Computed values

With r2SCAN, we obtain for AlB2-type YB2 (P6/mmm) (+2% uniaxial strain along [11-20]) a density of states within about 0.2 eV of the Fermi level of 0.281 states/eV per atom, a mean Fermi velocity of 6.507 10⁵ m/s, a Drude plasma energy (mean over directions) of 5.102 eV, a resistivity times mean free path, ρλ (mean over directions) of 12.66 10⁻¹⁶ Ω m², an energy relative to the unstrained cell of 5.145 meV/atom and a uniaxial stress, positive in tension of 6.607 GPa.
With revPBE, we obtain for RhMoNbTi (#216) a density of states within about 0.2 eV of the Fermi level of 0.521 states/eV per atom and a mean Fermi velocity of 3.408 10⁵ m/s.
With MS2, we obtain for alpha-Sn a density of states within about 0.2 eV of the Fermi level of 0.045 states/eV per atom.
Calculations on anti-CdCl2-type Y2C with r2SCAN yield a density of states within about 0.2 eV of the Fermi level of 0.772 states/eV per atom, a mean Fermi velocity of 2.289 10⁵ m/s, a Drude plasma energy (mean over directions) of 2.294 eV, a Drude plasma energy (in the basal plane) of 2.632 eV, a resistivity times mean free path, ρλ (mean over directions) of 21.85 10⁻¹⁶ Ω m² and a resistivity times mean free path, ρλ (in the basal plane) of 16.87 10⁻¹⁶ Ω m².
Calculations on A15 V3Sn (Pm-3n) with r2SCAN yield a density of states within about 0.2 eV of the Fermi level of 1.293 states/eV per atom.
Calculations on MoP (P-6m2) with r2SCAN yield a density of states within about 0.2 eV of the Fermi level of 0.385 states/eV per atom and a mean Fermi velocity of 6.209 10⁵ m/s.
With r2SCAN, we obtain for NbVCS (#160) a density of states within about 0.2 eV of the Fermi level of 0.613 states/eV per atom, a mean Fermi velocity of 3.088 10⁵ m/s, a shear modulus (Hill average) of 88.93 GPa, a Young's modulus (Hill average) of 226.8 GPa, an elastic constant C11 of 270.1 GPa and an elastic constant C12 of 48.43 GPa.
With r2SCAN, we obtain for B2 RuTi (#221) (at a pressure of 3 GPa) a density of states within about 0.2 eV of the Fermi level of 0.225 states/eV per atom, a mean Fermi velocity of 7.603 10⁵ m/s, a Drude plasma energy (mean over directions) of 4.812 eV and a resistivity times mean free path, ρλ (mean over directions) of 16.08 10⁻¹⁶ Ω m².
With PBE, we obtain for AlB2-type TaB2 (#191) a density of states within about 0.2 eV of the Fermi level of 0.344 states/eV per atom and a mean Fermi velocity of 8.547 10⁵ m/s.
With SCAN, we obtain for AgAl (#129) a density of states within about 0.2 eV of the Fermi level of 0.367 states/eV per atom and a mean Fermi velocity of 9.168 10⁵ m/s.
With PBEsol, we obtain for RuTiCN (#156) a density of states within about 0.2 eV of the Fermi level of 0.361 states/eV per atom, a mean Fermi velocity of 3.953 10⁵ m/s, a Drude plasma energy (mean over directions) of 3.935 eV, a Drude plasma energy (in the basal plane) of 4.364 eV, a Drude plasma energy (along c) of 2.893 eV and a resistivity times mean free path, ρλ (mean over directions) of 14.33 10⁻¹⁶ Ω m².
Calculations on Al (#225) (at a pressure of 3 GPa) with PBEsol yield a density of states within about 0.2 eV of the Fermi level of 0.382 states/eV per atom, a mean Fermi velocity of 14.79 10⁵ m/s, a Drude plasma energy (mean over directions) of 12.43 eV and a resistivity times mean free path, ρλ (mean over directions) of 4.990 10⁻¹⁶ Ω m². As measured, Al (Fm-3m) at ambient pressure has a plasma energy of 12.3 eV (Drude fit to optical data) and a product of resistivity and mean free path of 7.6 10⁻¹⁶ Ω m² (single crystal, by Fuchs' model, residual resistivity against thickness).
Calculations on AlB2-type TiB2 with r2SCAN yield a density of states within about 0.2 eV of the Fermi level of 0.124 states/eV per atom, a resistivity times mean free path, ρλ (mean over directions) of 23.20 10⁻¹⁶ Ω m², a resistivity times mean free path, ρλ (in the basal plane) of 21.36 10⁻¹⁶ Ω m² and a resistivity times mean free path, ρλ (along c) of 28.04 10⁻¹⁶ Ω m².
Calculations on rock-salt HfN (Fm-3m) with r2SCAN yield a density of states within about 0.2 eV of the Fermi level of 0.296 states/eV per atom and a mean Fermi velocity of 11.13 10⁵ m/s.
With PBEsol, we obtain for ScAu2In (Fm-3m) a density of states within about 0.2 eV of the Fermi level of 0.445 states/eV per atom, a mean Fermi velocity of 7.265 10⁵ m/s, a shear modulus (Hill average) of 28.99 GPa, a Young's modulus (Hill average) of 80.52 GPa, an elastic constant C11 of 132.7 GPa and an elastic constant C12 of 114.4 GPa.
Calculations on LiIrGa2 (Fm-3m) (at 12 GPa) with r2SCAN yield a density of states within about 0.2 eV of the Fermi level of 0.322 states/eV per atom and a mean Fermi velocity of 9.220 10⁵ m/s.